First-principles data

## Ag$_{2}$Cu$_{2}$In$_{3}$Sn (Pmm2, No. 25)
LDA (VWN) results
density of states within about 0.2 eV of the Fermi energy: 0.328 states/eV per atom

## ScBiO2S (I4mm)
MACE-MPA-0 (machine-learned potential) results
remark: without LO-TO splitting
highest phonon wavenumber at q = 0 (without LO–TO splitting): 517 cm^-1

## Ta$_{3}$Ru$_{2}$Rh$_{2}$Co$_{5}$ (Pmm2, No. 25), ε$_{biax}$ = -1.5% in the (001) plane
DFT-PBE results
density of states within about 0.4 eV of the Fermi energy: 0.989 states/eV per atom
strain-induced change in total energy: 6.842 meV per atom
mean in-plane stress σ$_{∥}$ (positive = tensile): -5.557 GPa

## Co$_{3}$NiSi$_{8}$ (R$\bar{3}$m, No. 166), uniaxially strained by -3% along [1$\bar{1}$00]
GFN1-xTB (tight binding) results
mean atomic volume: 13.8 Å^3/atom

## TaTiCN (R3m, No. 160)
SCAN results
density of states within about 0.2 eV of the Fermi energy: 0.315 states/eV per atom
average Fermi velocity: 7.042 10⁵ m/s

## CuNiTi$_{2}$F$_{11}$ (C2/m, No. 12)
PBE+U results
mean atomic volume: 12.7 Å^3/atom

## CuCrTiTe$_{4}$ (Ima2, No. 46)
DFT-r2SCAN results
density of states within about 0.4 eV of the Fermi energy: 0.287 states/eV per atom
spin polarization near E$_{F}$: 31.77 %
maximum local spin moment: 3.172 Bohr magnetons

## PbSrZrSnO$_{6}$ (P4/mmm, No. 123)
DFT-PBE results
formation enthalpy: -2.41 eV atom⁻¹

## zinc-blende InP (F-43m)
HSE06@PBE results
computed energy gap: 1.38 eV
observed: band gap = 1.34 eV (zincblende, 300 K)

## BaSrTi2O6 (P4/mmm)
DFT-PBEsol results
formation enthalpy: -3.27 eV atom⁻¹

## chromic anhydride (Ama2, No. 40), uniaxially strained by +2% along [100]
r2SCAN+D3(BJ) results
mean atomic volume: 14.0 Å^3/atom
observed: unstrained CrO3 (Ama2): volume = 14.71 Å³/atom (diffraction)

## ordered Ga$_{0.5}$Al$_{0.5}$As (P3m1, No. 156)
PET-OMat-S (machine-learned potential) results
remark: without LO-TO splitting
highest phonon wavenumber at q = 0 (without LO–TO splitting): 346 cm^-1